| compound | symmetry | system | method | remark | result | expt. |
|---|---|---|---|---|---|---|
| HgZn5Se6 | P3m1 | on the lattice of HgZn5S6 | TASK | - | calculated smallest direct gap 1.947 eV | - |
| Ca1 In2 O6 Sn1 | R3, no. 146 | - | r2SCAN | - | formation energy -2.14 eV/atom | - |
| Co1 Rh1 Si4 | I422, no. 97 | - | SevenNet-l3i5 (machine-learned potential) | - | volume 13.2 Å³/atom | - |
| diamond (C) | - | - | HSE06 | - | calculated band gap 5.30 eV | band gap = 5.47 eV (diamond, undoped) |
| K1 Li1 O4 S1 | I-4, no. 82 | - | r²SCAN+D4 | without LO-TO splitting | highest zone-center phonon 1129 cm-1 | - |
| MgZnS2 | Pmc21 | - | r2SCAN | - | density 3.031 g/cm³; mean distance to the nearest neighbour 2.363 Å; lattice constant a 3.902 Å; lattice constant b 6.790 Å; lattice constant c 6.361 Å; shortest distance from Zn to another atom 2.334 Å | - |
| CdBe4Te5 | I-4m2 | - | r2SCAN | doubtful | mean lattice thermal conductivity at 300 K 11.17 W/(m K); lattice thermal conductivity across the c axis at 300 K 14.22 W/(m K); mean lattice thermal conductivity at 300 K with a single isotope of each element 12.17 W/(m K) | - |
| Ba2Lu2O5 | P4/mmm | +1.5% biaxial strain in the (001) plane | DSH+SOC | - | calculated band gap 4.69 eV | - |
| Al1 B1 Ga1 In1 N4 | I-4, no. 82 | - | HSE06 | - | calculated band gap 3.17 eV | - |
| cuprite Cu2O | - | +2.25% uniaxial strain along [111], other dimensions held | HSE06 | - | calculated band gap 1.98 eV | unstrained Cu2O (cuprite, Pn-3m): band gap = 2.17 eV |
| Sb1 Sc1 Se2 Te1 | Cm, no. 8 | - | rVV10 | without LO-TO splitting | highest zone-center phonon 238 cm-1 | - |
| ordered BaIn0.5Al1.5 | Cm, no. 8 | - | rev-vdW-DF2 | doubtful: it includes the strain energy of another functional's geometry | formation energy -0.36 eV/atom | - |
| Sb1 Ta1 Ti2 | P4/mmm, no. 123 | - | r2SCAN | - | density 9.180 g/cm³; mean distance to the nearest neighbour 2.867 Å; lattice constant a 3.466 Å; lattice constant c 6.000 Å; mean distance from the Sb site to its 10 nearest neighbours 2.909 Å | - |
| L12 ZrAl3 | - | at 12 GPa | LDA | - | density of states within about 0.2 eV of the Fermi level 0.414 states/eV per atom; mean Fermi velocity 7.505 10⁵ m/s | - |
| Al2 N1 P1 | R3m, no. 160 | at 5 GPa | r2SCAN | - | change in volume -3.733 % | - |
| LuGeNO2 | Imma | on the lattice of LaGeNO2 | r2SCAN | - | calculated smallest direct gap 1.166 eV | - |